r²SCAN run on PtAu (P4/mmm, tetragonal), point defect V_Pt[0], 32-atom supercell (remark: doubtful) finished: density of states within about 0.4 eV of the Fermi level = 0.715 states/eV per atom
PBEsol run on Ti3Ag (Pm-3m), (111) surface, 4.7 Å film finished: surface energy = 1.89 J/m2
PBE+D3 run on silver sulphide (Cmcm, orthorhombic), (010) surface, 13.9 Å slab (remark: doubtful: it includes the strain energy of another functional's geometry) finished: surface energy = 0.56 J/m2
revPBE run on NiAs-type chromium antimonide, (11-20) surface, 6.0 Å slab finished: calculated band gap = 0.00 eV; vs observed: bulk CrSb (P63/mmc): band gap = 0 eV (a metal, no gap)